Computed values

Ag (Im-3m); DFT (PBEsol); calculated band gap E_g: 0.00 eV; vs measured: Ag (Fm-3m): band gap 0 eV (a metal, no gap)
zinc-blende ZnS (F-43m), ε_[111] = -1.6%, uniaxial; GW (G0W0 from PBEsol); calculated band gap E_g: 3.33 eV; vs measured: unstrained ZnS (zincblende, F-43m): band gap 3.66 eV (300 K)
rock-salt RbCl (Fm-3m); HSE06@PBE; calculated band gap E_g: 6.33 eV; vs measured: band gap 8.5 eV (NaCl structure)
NaInSe2 (R-3m), at 2 GPa; HSE06@PBE; calculated band gap E_g: 1.82 eV
Y3GaN4 (P-4m2), lattice fixed to that of In3GaN4; B3LYP; calculated band gap E_g: 2.96 eV
CaCd2P2 (P-3m1), +2.4% biaxial strain parallel to (0001), zero out-of-plane strain; PBE0@PBE; calculated band gap E_g: 1.98 eV; vs measured: unstrained CaCd2P2 (P-3m1): band gap 1.58 eV (powder, photoluminescence)
rock-salt MgO, (111) plane strained biaxially by -1.2%; hybrid DFT (HSE06); calculated band gap E_g: 6.60 eV; vs measured: unstrained MgO (rock-salt, Fm-3m): band gap 7.8 eV (approximate)
InGaPAs (R3m); PBEsol0; calculated band gap E_g: 1.72 eV
CsCl-type PdCa; DFT (PBEsol); calculated band gap E_g: 0.00 eV
wurtzite CdS (P63mc), at 1 GPa; hybrid DFT (HSE06); calculated band gap E_g: 2.04 eV; vs measured: CdS (greenockite, P63mc) at ambient pressure: band gap 2.4 eV
zinc-blende BeS (F-43m), ε_[110] = +0.5%, uniaxial; GW (G0W0 from LDA); calculated band gap E_g: 4.59 eV; vs measured: unstrained BeS (F-43m): band gap 5.5 eV
A15 Mo3Ge, lattice fixed to that of Mo3Si; DFT (PBE); calculated band gap E_g: 0.00 eV; vs measured: unstrained Mo3Ge (A15, Pm-3n): band gap 0 eV (a metal, no gap)